Simulation summary

crystal	symmetry	system	method	remark	result	lab value
WC-type NbN	-	-	GGA-PBE	without LO-TO splitting	top optical phonon 521 cm⁻¹	-
MoNaK2F6	Fm-3m, #225	-	GGA-PBE	-	energy of formation -2.6 eV per atom	-
NiK2O2	I4/mmm, #139	-2.4% biaxial strain in the (001) plane	PW91	-	calculated band gap 0.7 eV	-
CuLiB2C2	Imm2, #44	+1.6% uniaxial strain along [001]	GGA-PBEsol	-	mean transverse strain -0.384 %	-
WSi2	Fm-3m, #225	-	WC	doubtful	mean Fermi velocity 4.764 10⁵ m/s	-
CdO	Fm-3m	-	GGA-PBE	-	bulk modulus 126 GPa	bulk modulus = 147 GPa (powder, high-pressure X-ray diffraction)
Re2Te3S	-	nanosheet	LDA	doubtful: it includes the strain energy of another functional's geometry	energy of formation 0.1 eV per atom	-
Ge2BiSbTe5	Cm, #8	-1.5% biaxial strain in the (001) plane	r²SCAN	-	volume 32 Å³ per atom	-
Hf2SrBaO6	P4/mmm, #123	+1.5% biaxial strain in the (110) plane	GGA-PBEsol	-	energy relative to the unstrained cell 6.248 meV/atom; mean in-plane stress, positive in tension 4.854 GPa	-
Sn2NiCo	Pnnm, #58	-	MACE-MPA-0 (machine-learned potential)	-	lowest optical phonon at the zone centre (negative if imaginary) 58.46 cm⁻¹	-
AgCrTe2	R3m	-	GGA-PBEsol	-	net moment 0.8 μB per atom	-
Zn3CaO4	Pm, #6	-	HSEsol	-	calculated smallest direct gap 2.794 eV	-
Al3LuO6	R3, #146	+0.8% uniaxial strain along [1-100]	GGA-PBE	-	mean electron mass 0.37 electron masses	-
Zn2CdMgO4	Pm, #6	-	MACE-MPA-0 (machine-learned potential)	-	shear modulus (Hill average) 27.20 GPa; Young's modulus (Hill average) 74.73 GPa	-
RuCo3Si4	R3	+5.4% shear strain between [1-100] and [0001]	GGA-PBEsol	-	net moment 0.1 μB per atom	-
Ti2SrBaO6	Cm, #8	-1.5% biaxial strain in the (001) plane	rigid-ion Morse (force field)	doubtful	energy relative to the unstrained cell 4.255 meV/atom; mean in-plane stress, positive in tension -3.783 GPa	-